Computed values

Within HSE06, trigonal LiAgTiF6 (P-31c) is found to have a calculated least direct gap of 4.06 eV and a calculated band gap with spin-orbit coupling of 3.95 eV.
triclinic CaCrP2O7 (P-1) was studied in HSE06, where its calculated least direct gap equals 4.65 eV, its density equals 3.23 g/cm³ and its energy above competing phases equals 1 meV/atom.
Within HSE06, orthorhombic Gd3GaO6 (Cmc21) is found to have a calculated least direct gap of 5.43 eV.
orthorhombic CaRuO4 (Pbcn) was studied in r2SCAN, where its calculated least direct gap equals 0.84 eV.
orthorhombic BaTm2Se4 (Pnma) was studied in HSE06 (remark: 4f levels left out), where its calculated least direct gap equals 2.10 eV.
Within HSE06, tetragonal Pb3GeTe4 (P4/mmm) is found to have a calculated least direct gap of 0.90 eV and a calculated band gap with spin-orbit coupling of 0.08 eV.
Within HSE06, Y2O2(O2) (C2/m) is found to have a calculated least direct gap of 5.87 eV, a calculated band gap with spin-orbit coupling of 5.66 eV, a density of 5.22 g/cm³ and an energy above competing phases of 27 meV/atom.
double perovskite Sr2ScSbO6 (P21/c) was studied in HSE06, where its calculated least direct gap equals 5.79 eV.
Within r2SCAN+rVV10, tetragonal Cd5TeSe4 (I-4) is found to have a calculated least direct gap of 1.02 eV. Experimentally, CdSe0.8Te0.2 (alloy, P63mc) has a band gap of 1.56 eV (film, optical absorption).
Within HSE06, rhombohedral Y4Ti3O12 (R-3) is found to have a calculated least direct gap of 4.42 eV.
trigonal BaZn7O8 (P3m1) was studied in HSE06, where its calculated least direct gap equals 2.63 eV, its calculated band gap with spin-orbit coupling equals 2.50 eV, its density equals 5.68 g/cm³ and its energy above competing phases equals 103 meV/atom.
Within HSE06, rhombohedral Pb2SeS (R-3m) is found to have a calculated least direct gap of 0.76 eV. In experiments on PbS0.5Se0.5 (alloy, Fm-3m), the band gap is 0.33 eV (300 K).
orthorhombic LiMnVO4 (Cmcm) was studied in r2SCAN, where its calculated least direct gap equals 1.88 eV.
CdGa4As4S (R3m) was studied in HSE06, where its calculated least direct gap equals 1.13 eV and its calculated band gap with spin-orbit coupling equals 1.02 eV.
triclinic Hg4I7Br (P-1) was studied in HSE06, where its calculated least direct gap equals 2.05 eV and its calculated band gap with spin-orbit coupling equals 1.74 eV.
imiterite (Ag2HgS2) (P21/c) was studied in r2SCAN, where its calculated least direct gap equals 0.88 eV.
orthorhombic perovskite CaVO3 was studied in r2SCAN+U, where its calculated least direct gap equals 0.48 eV.
monoclinic PbSn3O5 (P21) was studied in HSE06, where its calculated least direct gap equals 0.24 eV and its calculated band gap with spin-orbit coupling equals 0.26 eV.
triclinic Pb15CoTe24 (P1) was studied in HSE06, where its calculated least direct gap equals 1.04 eV.
Within HSE06, orthorhombic ZrGeTe4 (Cmc21) is found to have a calculated least direct gap of 0.86 eV.
monoclinic Cd5ZnO6 (C2/m) was studied in HSE06, where its calculated least direct gap equals 1.07 eV and its calculated band gap with spin-orbit coupling equals 1.02 eV. Measurements on Cd5ZnO6 (alloy, Fm-3m) find an optical gap of 2.88 eV (film, optical absorption).
tetragonal Ca4ZnO5 (I4) was studied in HSE06, where its calculated least direct gap equals 4.94 eV.
Within HSE06, cubic indium digermanate is found to have a calculated least direct gap of 3.12 eV. Experiment gives In2Ge2O7 (C2/m) a band gap of 4.43 eV.
sodalite-type Sr4Al6O12Se was studied in HSE06, where its calculated least direct gap equals 4.12 eV.